DFT results

pyrite-type PtN₂ by HISS -> calculated band gap Eg 3.38 eV
CdHgS2 [P4/mmm] by HSE03 -> calculated band gap Eg 0.00 eV
BeHg3S4 [P-43m] by PBEsol (remark: doubtful) -> mean high-frequency relative permittivity 9.902, direction-averaged n(0) 3.147
NaAu₃ZrSe₂S₂ [Cmm2, no. 35], on the lattice of NaAg3ZrSe2S2 by r2SCAN -> average nearest-neighbour interatomic distance 2.553 angstrom, mean Au-site bond distance (CN = 4) 2.634 angstrom
SnGe2Pb2 [Imm2] by SevenNet-0 (machine-learned potential) (remark: doubtful: it relaxed to a cell whose proportions differ from the given one's by over 8%; without LO-TO splitting) -> top zone-centre optical mode 195 cm^-1
Ti₆CO₂ [P3̄1m, no. 162] by LDA -> V/N 11.8 Å³/atom
LiMgFeO₃ [Imm2, no. 44] by HSE06 -> maximum local spin moment 4.164 Bohr magnetons
Ga₂B₂P₃Sb [R3m, no. 160] by LAK -> harmonic mean of the directional hole effective masses 0.254 m_0
Cd4ZnS5 [I-4m2], -1.6% biaxial strain in the (001) plane by r2SCAN (remark: doubtful) -> imaginary part of the refractive index at 589 nm 0.240
YPt₂Ge₂ [P4/nmm, no. 129] by WC -> calculated band gap Eg 0.00 eV
Ir₆Cu₃AlIn₂ [C2/m, no. 12], on the lattice of Ag6Cu3AlIn2 by PBEsol -> average nearest-neighbour interatomic distance 2.698 angstrom, mean Ir-site bond distance (CN = 12) 2.828 angstrom
VMnGaC [P6̄m2, no. 187] by rev-vdW-DF2 (remark: doubtful: it includes the strain energy of another functional's geometry) -> ΔEf -0.36 eV per atom
Zn3SnHg2S6 [P1] by PBEsol0 -> V/N 22.8 Å³/atom
HgBr2 [Cmc21], at 4.5 GPa by r2SCAN+D3(BJ) (remark: doubtful) -> calculated band gap Eg 1.99 eV; vs experiment: HgBr2 (Cmc21) at ambient pressure: band gap 3.3 eV
VCu [P4/mmm] by RPA@r2SCAN -> ΔEf 0.17 eV per atom
YFe₂Ge₂ [I4/mmm, no. 139], +0.75% biaxial strain in the (001) plane by PBEsol (remark: doubtful) -> E_MCA (positive: easy axis, negative: easy plane) -0.041 meV atom⁻¹, magneto-crystalline anisotropy energy (MAE) per volume (positive values favour an easy axis) -0.425 MJ/m³